{"formula": "Mn6CoNi", "sg": "P-6m2", "xc": "DFT (PBEsol)", "energy of formation [eV per atom]": 0.0}
{"formula": "CaPd2SiP", "sg": "I4mm", "case": "uniaxially strained by +1% along [100]", "xc": "r2SCAN meta-GGA", "lattice constant c [Å]": 9.863, "density [g/cm³]": 6.079, "mean distance to the nearest neighbour [Å]": 2.497, "shortest distance from Si to its first shell of neighbours [Å]": 2.236, "longest distance from Si to its first shell of neighbours [Å]": 2.452, "mean transverse strain [%]": -0.269}
{"formula": "NaZnP", "sg": "P-6m2", "xc": "BEEF-vdW", "remark": "doubtful: the result may have an error that comes from the set-up or the analysis", "lowest optical phonon at the zone centre (negative if imaginary) [cm⁻¹]": 47.60}
{"formula": "Al2SeSCl2", "sg": "Pm", "case": "uniaxially strained by -2.4% along [010]", "xc": "rev-vdW-DF2", "hole mass (harmonic mean over directions) [m_e]": 0.671, "median energy of the optical transitions [eV]": 7.134}
{"formula": "IrNi3Ag4", "sg": "R3m", "xc": "r2SCAN meta-GGA", "density of states within about 0.2 eV of the Fermi level [states/eV per atom]": 0.746, "spin polarisation near the Fermi level [%]": -52.84, "largest spin moment on one atom [μB]": 0.823}
{"formula": "In6Ga2N", "sg": "Fm-3m", "case": "lattice fixed to that of Sc6Ga2N", "xc": "HSE06 hybrid DFT", "bulk modulus [GPa]": 111}
{"formula": "AuTaBr6", "sg": "R-3", "xc": "HSE06 hybrid DFT", "lattice constant a [Å]": 6.737, "lattice constant c [Å]": 18.30, "density [g/cm³]": 5.937, "mean distance to the nearest neighbour [Å]": 2.559, "shortest distance from Ta to its first shell of neighbours [Å]": 2.515, "longest distance from Ta to its first shell of neighbours [Å]": 2.515}
{"formula": "Mo2VSi2", "sg": "P4/mbm", "xc": "revTPSS", "remark": "doubtful: it includes the strain energy of another functional's geometry", "energy of formation [eV per atom]": -0.4}
{"formula": "TiAgB", "sg": "P-3m1", "xc": "HSE06 hybrid DFT", "remark": "doubtful: it includes the strain energy of another functional's geometry", "energy of formation [eV per atom]": -0.5}
{"formula": "Na2ScRuO6", "sg": "P4/mmm", "case": "P4/mmm ordered phase, 67% dissimilar pairs", "xc": "rev-vdW-DF2", "remark": "doubtful: it includes the strain energy of another functional's geometry", "energy relative to the Fm-3m order [meV/atom]": 64.43}
{"formula": "CrRhNi2", "sg": "F222", "case": "-2.4% biaxial strain in the (001) plane", "xc": "r2SCAN meta-GGA", "density of states within about 0.4 eV of the Fermi level [states/eV per atom]": 1.106, "largest spin moment on one atom [μB]": 2.639, "mean in-plane stress, positive in tension [GPa]": -8.161}
{"formula": "C3H4I2O2", "sg": "P21/c", "case": "at 1.5 GPa", "experiment": "C3H4I2O2 (P21/c) at ambient pressure: volume 16.35 Å³/atom (130 K, diffraction)", "xc": "r²SCAN+D3(BJ)-ATM", "volume [Å³ per atom]": 15}
{"formula": "K2Ga2As3", "sg": "P21/c", "case": "uniaxially strained by +2.25% along [100]", "experiment": "unstrained K2Ga2As3 (P21/c): volume 25.95 Å³/atom (diffraction)", "xc": "r2SCAN meta-GGA", "volume [Å³ per atom]": 27}
{"formula": "WO3", "sg": "P6/mmm", "experiment": "WO3 (P21/c): formation enthalpy -842.9 kJ/mol", "xc": "r²SCAN+rVV10", "energy of formation [eV per atom]": -2.0}
{"formula": "CaNiSi2", "sg": "Cmmm", "xc": "DFT (PBEsol)", "volume [Å³ per atom]": 16}
{"formula": "EuFCl", "sg": "P4/nmm", "case": "+1% uniaxial strain along [001]", "xc": "MACE-MPA-0 (machine-learned potential)", "volume [Å³ per atom]": 19}
{"formula": "PtZnC4N4", "sg": "P42/mcm", "case": "at 3 GPa", "xc": "DFT (PBEsol)", "mean electron mass [electron masses]": 1.74}
{"formula": "C3H5NS2", "sg": "P-1", "case": "at 4.5 GPa", "xc": "rev-vdW-DF2", "computed band gap [eV]": 2.4}
{"formula": "PuRu2Si2", "sg": "Fmmm", "case": "under biaxial strain of +2.4% in the (001) plane", "xc": "DFT (PBEsol)", "remark": "not the ground state", "density of states within about 0.4 eV of the Fermi level [states/eV per atom]": 1.751, "largest spin moment on one atom [μB]": 4.897, "energy relative to the unstrained cell [meV/atom]": 15.96, "mean in-plane stress, positive in tension [GPa]": 6.619}
{"formula": "epsilon-Au3In", "case": "under biaxial strain of +0.75% in the (001) plane", "experiment": "unstrained Au3In (Pmmn): volume 17.98 Å³/atom (diffraction)", "xc": "DFT (PBEsol)", "volume [Å³ per atom]": 18}
{"formula": "manganese", "sg": "Im-3m", "case": "at 10 GPa", "xc": "DFT (PBEsol)", "remark": "doubtful", "enthalpy relative to the P63/mmc structure [meV/atom]": 108.5}
{"formula": "MnPd3PtNi3", "sg": "P-4m2", "xc": "PET-OMat-S (machine-learned potential)", "elastic constant C44 [GPa]": 85.82, "Poisson's ratio (Hill average)": 0.334, "longitudinal speed of sound in a polycrystal [km/s]": 4.683, "transverse speed of sound in a polycrystal [km/s]": 2.337, "elastic Debye temperature [K]": 327.7}
{"formula": "cubic cadmium selenide", "sg": "F-43m", "case": "uniaxially strained by +0.75% along [111]", "experiment": "unstrained CdSe (zincblende, F-43m): band gap 1.7 eV (300 K)", "xc": "DD-RSH-CAM", "computed smallest direct gap [eV]": 1.553}
{"formula": "CoPtNi3Al3", "sg": "Amm2", "case": "under biaxial strain of +0.5% in the (010) plane", "xc": "r2SCAN meta-GGA", "density of states within about 0.2 eV of the Fermi level [states/eV per atom]": 0.589, "energy relative to the unstrained cell [meV/atom]": 0.679, "mean in-plane stress, positive in tension [GPa]": 1.835}